Calculated properties

Pd₃P₂S₈ (P-3m1, #164) / HSE06 / calculated band gap 2.65 eV; vs observed: band gap 2.0 eV (trigonal layered kagome, single crystal, optical transmittance)
AgScSe₂ (P-42₁m, #113) / HSE06 / calculated band gap 1.37 eV
Cs4Pb4Cl3F9 (P4mm) / r2SCAN / calculated band gap 3.76 eV
Ge₃Te₂Se (P3m1, #156) / HSE06 / calculated band gap 0.68 eV
LaYSc (I4mm, #107) / r2SCAN / calculated band gap 0.00 eV
LiSr2ReN4 (P21/m) / HSE06 / calculated band gap 2.86 eV
scheelite-type RbIO₄ / r2SCAN / calculated band gap 3.35 eV
sulvanite-type Cu3TaS4 (P-43m) / DD-r²SCANH with spin-orbit coupling / calculated band gap 3.15 eV; vs observed: band gap 2.83 eV (powder, optical spectroscopy)
HgTh₂N₂Te₂ (P-4m2, #115) / HSE06 / calculated band gap 1.36 eV
Ba4O3(O2) (I4mm) / r2SCAN / calculated band gap 2.40 eV
Y₂ZnSe₄ spinel / HSE06 / calculated band gap 1.06 eV
PbGa2SiS6 (P1) / HSE06 / calculated band gap 3.50 eV
In₂(CN₂)₃ (C2/m, #12) / HSE06 / calculated band gap 3.52 eV
SrPb2F6 (Immm) / DD-RSH-CAM with spin-orbit coupling / calculated band gap 7.56 eV
BaAl(BO₃)F₂ (P6₃/m, #176) / HSE06 / calculated band gap 8.30 eV; vs observed: BaAl(BO3)F2 (P-62c): optical gap 7.52 eV (UV absorption edge)
Cs6OSe2 (P-3m1) / HSE06+D3 / calculated band gap 3.06 eV